Computed values

## VTe<sub>2</sub> (vanadium(IV) telluride) (space group P-6m2), +2% biaxial strain in the (0001) plane, other dimensions held
DFT (r2SCAN) results
net moment: 0.33 μB per atom

## Sc3Co2Pd (space group P4/mmm)
PBEsol+SOC results
net moment: 0.15 μB per atom

## Sr<sub>2</sub>RuZnO<sub>6</sub> (space group I4/m)
DFT (r2SCAN) results
net moment: 0.20 μB per atom

## MnNi5 (space group Cmmm), +3.38% shear strain between [100] and [010]
SOGGA results
net moment: 0.98 μB per atom

## L12-ordered CoPt<sub>3</sub>, +2.4% shear strain between [110] and [001]
hybrid DFT (HSE06) results
net moment: 0.81 μB per atom
observed: unstrained Co0.25Pt0.75 (Pm-3m): saturation moment per atom = 0.61 μB

## LuNiF<sub>6</sub> (space group R-3), on the lattice of LuRhF6
PBEsol+U results
net moment: 0.38 μB per atom

## Li<sub>2</sub>MnSnSe<sub>4</sub> (space group I-4), -1.5% biaxial strain in the (001) plane
DFT (r2SCAN) results
net moment: 0.00 μB per atom

## NaBaAgVSe<sub>4</sub> (space group I-4)
DFT (PBEsol) results
net moment: 0.12 μB per atom

## L10 CoPt, +1% uniaxial strain along [001]
TM results
net moment: 1.13 μB per atom
observed: unstrained CoPt (P4/mmm): net moment = 1.2 μB/atom

## CoNi2 (space group I4/mmm), +0.5% biaxial strain in the (001) plane
DFT (PBEsol) results
net moment: 0.99 μB per atom

## MnNi<sub>2</sub>SnN (space group P4/mmm)
PBEsol+SOC results
net moment: 0.45 μB per atom

## Mn<sub>2</sub>Fe<sub>2</sub>Ni (space group I4mm), +1% uniaxial strain along [001], other dimensions held
DFT (PBEsol) results
remark: doubtful
net moment: 0.86 μB per atom

## Fe3GaAl2 (space group P4/mmm)
DFT (LDA) results
net moment: 0.32 μB per atom

## MnCo<sub>4</sub>Ga<sub>3</sub> (space group R-3m)
r2SCAN+rVV10 results
net moment: 0.72 μB per atom

## NiPtO3 (space group R-3)
LAK results
net moment: 0.00 μB per atom

## SrIr<sub>2</sub>O<sub>6</sub> (space group P-31m)
MS-B86bl results
net moment: 0.22 μB per atom

## Pt<sub>5</sub>Ni (space group P4/mmm)
AM05 results
remark: doubtful
net moment: 0.14 μB per atom

## MoBr<sub>3</sub> (molybdenum(III) bromide) (space group C2/m)
r2SCAN+rVV10 results
net moment: 0.00 μB per atom

## Fe<sub>2</sub>Ni (space group Fd-3m)
PBEsol+SOC results
net moment: 1.58 μB per atom

## VPd<sub>2</sub>Pt (space group P4/mmm), -2.4% biaxial strain in the (100) plane
HISS results
remark: doubtful: the cells may be in different spin or electronic states, so their differences needn't come from the stated change
net moment: 0.45 μB per atom

## Sm<sub>6</sub>IrO<sub>12</sub> (space group R-3)
DFT (r2SCAN) results
remark: doubtful: the cell isn't fully relaxed
net moment: 1.42 μB per atom

## FeIr<sub>5</sub> (space group Cmmm)
hybrid DFT (HSE06) results
net moment: 0.00 μB per atom

## EuCa<sub>2</sub>Zn<sub>2</sub> (space group Cmmm)
PBEsol+SOC results
net moment: 1.50 μB per atom

## YCo<sub>2</sub>SiAs (space group I4mm)
rev-vdW-DF2 results
net moment: 0.17 μB per atom